Calculated properties

Within DFT-PBEsol, LaNi2P2 in I4/mmm (-1% biaxial strain parallel to (001)) is found to have a phonon contribution to the basal-plane electrical resistivity at 300 K of 26.90 uOhm cm, a c-axis electron-phonon resistivity at 300 K of 17.93 uOhm cm, a dimensionless electron–phonon coupling λel-ph of 0.305 and an electronic mean free path at T = 300 K of 7.699 nm. In experiments on unstrained LaNi2P2 (I4/mmm), the resistivity is 152 μΩ cm (polycrystal, 300 K, four-probe ac). InBPSb in R3m was studied in MACE-MPA-0+D3(BJ) (machine-learned potential), where its C44 equals 21.82 GPa, its Poisson's ratio (Voigt–Reuss–Hill average) equals 0.326, its calculated Vickers hardness (empirical relation) equals 4.394 GPa, its vL (polycrystal) equals 4.591 km/s, its S-wave velocity of the polycrystalline material equals 2.331 km/s and its Debye temperature (elastic) equals 279.4 K. LaTi2CoIr in Cmcm was studied in DFT (r2SCAN), where its volume per atom equals 18.8 Å^3/atom. ordered Hf0.5Zr0.5GeSb in Imma was studied in DFT-PBEsol, where its incompressibility equals 110 GPa. Pd2Cl3F5 in Cm was studied in PET-MAD-S 1.6 (machine-learned potential), where its modulus of rigidity (Hill average) equals 19.55 GPa, its Young's modulus E in the Hill approximation equals 51.04 GPa, its highest zone-center phonon frequency of the computed cell equals 619.6 cm-1, its mixing enthalpy with respect to I41md PdF4 and I41md PdCl4 equals 7.628 meV per atom, its Poisson's ratio (Voigt–Reuss–Hill average) equals 0.305 and its vL (polycrystal) equals 4.049 km/s. LaCo2Si in R-3m was studied in PBEsol+DMFT, where its largest long-lived d-shell local moment in the paramagnetic state equals 0.256 μB, its max. instantaneous d moment equals 1.412 μB and its quasiparticle mass enhancement factor m*/mb equals 1.401. Zr3N2 in R3m was studied in DFT (r2SCAN), where its volume per atom equals 14.6 Å^3/atom. WZrTi2N4 in Pmm2 was studied in SevenNet-l3i5 (machine-learned potential), where its volume per atom equals 10.4 Å^3/atom. Within MACE-MPA-0 (machine-learned potential), K2SrZn2S4 in C2/m is found to have an incompressibility of 22 GPa. Within DFT (r2SCAN), CaLa2SiO6 in R-3 is found to have a softest optical mode frequency at q = 0 (negative if unstable) of 85.14 cm-1, a direction-averaged optical dielectric constant of 4.341, a mean long-wavelength refractive index of 2.084 and a birefringence Δn (ne − no) of -0.055. MnZnGe in P4/nmm was studied in r2SCAN-L (remark: not the ground state), where its magnetization M equals 0.80 μB per atom. Pt5Au in P4/mmm (-1.2% biaxial strain in the (001) plane) was studied in EAM (force field), where its softest optical mode frequency at q = 0 (negative if unstable) equals 47.27 cm-1.